DFT results

silver copper sulfide (space group Cmcm, No. 63)
functional: PBEsol
lattice constant a: 3.907 Å
lattice constant b: 6.724 Å
lattice constant c: 8.046 Å
density: 6.395 g/cm³
mean distance to the nearest neighbour: 2.297 Å
shortest distance between two atoms: 2.241 Å
measured: a = 4.06, b = 6.66, c = 7.99 Å (diffraction, on the paper's own axes), density 6.26 g/cm³ (stromeyerite)

ordered Al0.5Ga0.5As (space group P4/mmm, No. 123), Zn_Al, substituted fraction x = 1/8
functional: PBE
lattice constant a: 3.790 Å
lattice constant c: 5.347 Å
mean distance from the doped site to its 6 nearest neighbours: 2.721 Å
change in volume per atom: 0.061 %

Ga2NAs (space group P3m1)
functional: PBE
lattice constant a: 3.625 Å
lattice constant c: 6.099 Å
density: 5.464 g/cm³
mean distance to the nearest neighbour: 2.116 Å
mean distance from N to its 4 nearest neighbours: 2.109 Å

K3P (space group P63/mmc)
functional: PBE
lattice constant a: 5.716 Å
lattice constant c: 10.11 Å
density: 1.722 g/cm³
mean distance to the nearest neighbour: 3.310 Å
shortest distance between two atoms: 3.300 Å
measured: a = 5.691, c = 10.05 Å (powder, X-ray diffraction)

AlBNAs (space group Cm, No. 8)
functional: PBEsol
lattice constant a: 9.842 Å
lattice constant b: 2.589 Å
lattice constant c: 5.649 Å
density: 3.166 g/cm³
mean distance to the nearest neighbour: 1.724 Å
β of the conventional cell: 112.6 °

Mg2ZnO3 (space group Immm), N substituting for O (site 1 of 2), 1 in 15
functional: PBEsol
lattice constant a: 2.994 Å
lattice constant b: 4.248 Å
lattice constant c: 8.979 Å
mean distance from the doped site to its 6 nearest neighbours: 2.113 Å
change in volume per atom: 0.486 %

Sr3AsBr3 (space group Pm-3m)
functional: r²SCAN
lattice constant a: 6.257 Å

silver subfluoride (Ag2F) (space group P-3m1)
functional: r²SCAN
lattice constant a: 2.995 Å
lattice constant c: 5.725 Å
density: 8.762 g/cm³
mean distance to the nearest neighbour: 2.465 Å
shortest distance between two atoms: 2.465 Å
measured: a = 3, c = 5.73 Å (CdI2 type), density 8.6 g/cm³ (298 K)

Nb2MnCoSb2 (space group R3m, No. 160), Pt_Co, substituted fraction x = 1/4
functional: PBE
lattice constant a: 4.276 Å
lattice constant c: 20.69 Å
mean distance from the doped site to its 8 nearest neighbours: 2.715 Å
change in volume per atom: 2.250 %

Mg3Zn2O5 (space group C2/m)
functional: LDA
lattice constant a: 9.828 Å
lattice constant b: 2.964 Å
lattice constant c: 7.243 Å
density: 5.131 g/cm³
mean distance to the nearest neighbour: 2.083 Å
β of the conventional cell: 119.5 °

baddeleyite-type NbNO
functional: PBEsol
lattice constant a: 4.952 Å
lattice constant b: 5.017 Å
lattice constant c: 5.168 Å
measured: a = 4.97, b = 5.033, c = 5.193 Å (298 K, X-ray diffraction, on the paper's own axes)

InAl2N3 (space group Cm, No. 8), Si_In (site 1 of 2), doped with 25% silicon
functional: LDA
lattice constant a: 11.73 Å
lattice constant b: 3.181 Å
lattice constant c: 7.573 Å
mean distance from the doped site to its 4 nearest neighbours: 1.791 Å
change in volume per atom: -3.098 %